r²SCAN+SOC gives a neutral Ti interstitial in LaTi2Ir2 [I4/mmm, no. 139] (25-site supercell, all Δμ = 0 relative to the elemental phases) (remark: doubtful: it includes the strain energy of another functional's geometry) a defect formation energy of 1.98 eV.

DFT (r2SCAN) gives TiNbCN [C2/m, no. 12] a computed bandgap energy of 0.00 eV.

DFT (r2SCAN) gives BeZn3TeS3 [R3m] a volume of 20.1 A^3/atom.

r²SCAN+D3(BJ) gives AuAsS4 [P-1] a cell parameter a of 5.783 Å, a b-axis lattice constant of 7.122 Å and a lattice parameter c of 8.033 Å.

PET-OMat-S (machine-learned potential) gives a neutral Al antisite on the As site (site 3 of 5) in In2Al3As5 [Cm, no. 8] (30-site supercell, all Δμ = 0 relative to the elemental phases) a defect formation energy of 2.98 eV.

DFT (r2SCAN) gives Ti2Cu3NiAl2 [Pn-3m, no. 224] an average DOS within approximately ±0.4 eV of the Fermi level of 0.401 states/eV per atom.

DFT (PBEsol) predicts that Ni2AuIn [P6mm, no. 183] has an elastic stiffness coefficient c33 of 244.1 GPa, an elastic stiffness coefficient c44 of 39.98 GPa, a Poisson's ratio (Voigt–Reuss–Hill average) of 0.358, a longitudinal sound velocity vl (polycrystalline) of 4.029 km/s, a transverse acoustic velocity vT in polycrystalline form of 1.895 km/s and a Debye temperature from elastic constants of 252.8 K.

DFT (PBEsol) gives CoPt3 [I4/mmm] a ΔHf of -0.04 eV/atom.

DFT (LDA) gives a neutral Zn vacancy (site 2 of 4) in YSc3Zn8 [P3m1] (36-atom cell, from the pure elements) (remark: doubtful: it includes the strain energy of another functional's geometry) a defect formation energy of 2.31 eV.

DFT (r2SCAN) gives PtNi3(11-20) [R-3m, no. 166] (t_film = 7.8 Å) an average DOS within approximately ±0.2 eV of the Fermi level of 0.983 states/eV per atom, a spin polarization near the Fermi level of -68.71 % and a largest local magnetic moment (spin contribution) of 0.975 μB.

B1WC gives Cl at the B position (site 2 of 4) in B3Si [Imma, no. 74] (1/48 substitution) (remark: doubtful) a computed maximum gap around the Fermi energy of 0.951 eV. Experimentally, undoped B3Si (Imma) has a band gap of 2.0 eV (diffuse reflectance).

LDA (VWN) predicts that W2Pd3Pt3 [C222, no. 21] (remark: doubtful: it includes the strain energy of another functional's geometry) has a mixing enthalpy with respect to I4/mmm WPd3 and I4/mmm WPt3 of -19.73 meV per atom.

r²SCAN+D3(BJ) predicts that RbLiBr2(100) [Immm, no. 71] (t_film = 4.3 Å) has an electron affinity (EA) of 1.25 eV.

DFT (PBEsol) gives Nb4B2SnS [P-6m2, no. 187] (remark: without LO-TO splitting) a highest-frequency Γ mode without LO–TO splitting of 661 1/cm.

DFT (r2SCAN) gives Y2MnAsO8(100) [I-4m2, no. 119] (t_film = 7.1 Å) a computed bandgap energy of 1.52 eV.

PBEsol+DMFT predicts that Ni5Ge [C2/m, no. 12] has a highest long-lived on-site d-electron moment in the paramagnetic (PM) phase of 0.197 μB, a largest instantaneous d-shell magnetic moment of 1.020 μB and a ratio of the quasiparticle effective mass to the band mass of 1.770.

r²SCAN+rVV10 predicts that Ni at the Ag position in AgCu2PS4 [Pmn21, no. 31] (1/4 substitution) (remark: doubtful: it includes the strain energy of another functional's geometry) has a substitution energy E_sub of 0.18 eV.

PET-OMAD-S+D3(BJ) (machine-learned potential) predicts that Ti2Ru3BiSb [Cm, no. 8] has a volume of 16.4 A^3/atom.

hybrid DFT (HSE06) gives a neutral Zr-on-Hf antisite in Hf3ZrC4 [Pm-3m] (64-atom cell, from the pure elements) (remark: doubtful: it includes the strain energy of another functional's geometry) a defect formation energy of 0.10 eV.

r²SCAN+rVV10 gives Fe substituting for Ti in Ti3Sn [Pm-3m] (1 in 24) an average DOS within approximately ±0.4 eV of the Fermi level of 0.976 states/eV per atom, a spin polarization near the Fermi level of 2.33 %, a total magnetic moment per cell of 2.342 μB and a largest local magnetic moment (spin contribution) of 2.818 μB.

vdW-DF3-opt2 predicts that AgCu7 [I4/mmm, no. 139] has a computed bandgap energy of 0.00 eV.

DFT (LDA) gives a neutral Si vacancy in BaSrSi [F-43m, no. 216] (24-atom supercell) a computed occupied-unoccupied gap of 0.052 eV.

HISS gives BaYNO(100) [Pca21, no. 29] (t_film = 10.7 Å) (remark: doubtful: it includes the strain energy of another functional's geometry) a specific surface energy of 0.89 J/m^2.

DFT (PBEsol) gives a neutral Ir interstitial in Rh3IrGe4 [Pm, no. 6] (32-atom supercell) an average DOS within approximately ±0.4 eV of the Fermi level of 0.403 states/eV per atom.